Within HSE06, a Sr-on-K substitution (Sr_K) in Fr2KAlCl6 [#225] (1 out of 4) (remark: doubtful: it includes the strain energy of another functional's geometry) is found to have a ΔE_sub of 1.29 eV.
CdMg2Zn2O5 [C2] was studied in MACE-MPA-0 (machine-learned potential), where its cell volume per atom equals 13.1 Å³/atom.
The (10-11) surface of Rh2NiAl4 [R-3m] (14.1 Å film) was studied in PBEsol, where its density of states N(E) averaged over approximately EF ± 0.2 eV equals 0.352 states/eV per atom.
The (100) face of Cs2SnCl4Br2 [#139] (thickness t = 11.3 Å) was studied in LDA (remark: doubtful: it includes the strain energy of another functional's geometry), where its surface energy per unit area equals 0.16 J m⁻².
Within r2SCAN, ordered Rb0.5Na2.5As [#71] is found to have a cell volume per atom of 31.8 Å³/atom.
A Pb-on-vanadium substitution (Pb_V) (7-fold site) in V5Se4 [#87] (1 out of 15) was studied in PBEsol, where its density of states N(E) averaged over approximately EF ± 0.4 eV equals 0.732 states/eV per atom.
Within PET-OMat-S (machine-learned potential), SrCaIrAuIn4 [#1] is found to have a GH of 22.42 GPa, a modulus of elasticity (Hill average) of 59.34 GPa, a highest Γ-point phonon frequency of the simulation cell of 164.2 cm^-1, a formation energy referenced to the Amm2 phases of Sr2IrAuIn4 and Ca2IrAuIn4 of 3.569 meV/atom, a Voigt-Reuss-Hill Poisson ratio ν_VRH of 0.323 and a speed of sound (longitudinal, polycrystalline) of 3.230 km s⁻¹.
Within r2SCAN+SOC, the (001) face of NbGe [#198] (thickness t = 12.7 Å) is found to have a work function φ of 4.10 eV.
Within LDA, a neutral Te-on-Se antisite (site 4 of 4) in TiMo3Se4Te4 [P3m1] (36-atom cell, from the pure elements) (remark: doubtful: it includes the strain energy of another functional's geometry) is found to have a formation enthalpy of 0.55 eV.
A Ni-on-Si substitution (Ni_Si) (4-fold site) in ScPt2Si2 [#129] (1 out of 16) was studied in HISS (remark: doubtful: the cell isn't fully relaxed), where its density of states N(E) averaged over approximately EF ± 0.4 eV equals 0.318 states/eV per atom.
The (010) face of Ta3Nb2Fe [#65] (thickness t = 13.5 Å) was studied in PBEsol+DMFT, where its long-time d-shell moment in the paramagnet (maximum over sites) equals 0.613 Bohr magnetons, its largest equal-time local magnetic moment of any d shell equals 1.923 Bohr magnetons and its quasiparticle mass enhancement equals 1.255.
The (010) face of InAl4P2As3 [#8] (thickness t = 8.0 Å) was studied in r2SCAN, where its E_vac − E_VBM equals 5.73 eV.
Within r2SCAN, Mg5Pt20Zn14Sn [#87] (remark: doubtful) is found to have a density of states N(E) averaged over approximately EF ± 0.4 eV of 0.226 states/eV per atom.
Within PBEsol, Hf10PtSb5 [#5] is found to have a density of states N(E) averaged over approximately EF ± 0.4 eV of 0.650 states/eV per atom.
Within SevenNet-0 (machine-learned potential), V12ZnHg3N2 [#107] is found to have a transverse acoustic velocity vT in polycrystalline form of 2.240 km s⁻¹ and a θD^el of 314.1 K.
Rb2H2SeO2Cl4 [#36] was studied in r2SCAN, where its a-axis lattice constant equals 10.44 Å, its b-axis length equals 9.983 Å and its cell parameter along the c axis equals 9.233 Å. When it is measured, a = 10.342, b = 10.124, c = 9.158 Å (296 K, diffraction, on the paper's own axes).
LaNiCuGa [#160] was studied in PBEsol, where its θD^el equals 269.3 K.
Within r2SCAN, a neutral missing Y atom (v_Y) (site 2 of 3) in Y5SiSe5 [#2] (cell size N_atoms = 33) is found to have a density of states N(E) averaged over approximately EF ± 0.4 eV of 0.083 states/eV per atom.
The (100) face of CaPtZnAl2 [#107] (thickness t = 12.4 Å) was studied in PBEsol, where its work function φ equals 3.97 eV.
La substituting for Ba in BaCrS2 [P4/nmm] (1 in 8) was studied in PBEsol (remark: doubtful: it includes the strain energy of another functional's geometry), where its ΔE_sub equals 0.42 eV.
Ga9Al17PbP18As9 [Imm2] was studied in r2SCANh, where its theoretical max. energy gap near EF equals 0.976 eV and its largest atomic spin magnetic moment equals 0.127 Bohr magnetons.
The (100) surface of Sc4FeCo3 [I4/mmm] (4.3 Å film) was studied in r2SCAN+rVV10, where its density of states N(E) averaged over approximately EF ± 0.2 eV equals 0.820 states/eV per atom, its spin polarization around the Fermi energy equals -42.35 % and its largest atomic spin magnetic moment equals 2.595 Bohr magnetons.
Within PBEsol, the (110) face of Au3Sn2Sb2 [#12] (thickness t = 12.1 Å) is found to have a work function φ of 4.51 eV.
A Zr-on-Hf substitution (Zr_Hf) in Hf2Ta2AlC3 [#194] (Zr doping level: 6.25%) was studied in PBEsol, where its density of states N(E) averaged over approximately EF ± 0.4 eV equals 0.255 states/eV per atom.
Within PBEsol, a neutral Al-on-Nb antisite (site 2 of 5) in Nb12Al3Sn [Pmmm] (32-atom cell) is found to have a density of states N(E) averaged over approximately EF ± 0.4 eV of 1.036 states/eV per atom.
A Sc-on-Ta substitution (Sc_Ta) in Ta2AlC MAX phase [#194] (1 out of 16) was studied in r2SCAN+rVV10, where its density of states N(E) averaged over approximately EF ± 0.4 eV equals 0.279 states/eV per atom.
Within PBEsol, a Nb-on-Co substitution (Nb_Co) (6-fold site) in Hf4Co7Ge6 [#229] (1 out of 14) is found to have a ΔE_sub of 0.72 eV.
The (100) face of MnCo5Ga2 [#139] (thickness t = 10.0 Å) was studied in HSE06 (remark: doubtful: it includes the strain energy of another functional's geometry), where its surface energy per unit area equals 1.47 J m⁻².
SrCu2In5 [#12] was studied in PET-MAD-S 1.6 (machine-learned potential), where its cell volume per atom equals 22.8 Å³/atom.
Sn substituting for Pt in Pt3Al [Pm-3m] (1 in 24) was studied in r2SCAN+rVV10, where its density of states N(E) averaged over approximately EF ± 0.4 eV equals 0.411 states/eV per atom.
Within HSE06, a sheet of WTe2 [#187] (thickness of 2 layers) is found to have a theoretical min. direct gap of 1.419 eV.
Within r2SCAN, Cd2SnSiP4 [#82] is found to have a cell volume per atom of 23.3 Å³/atom.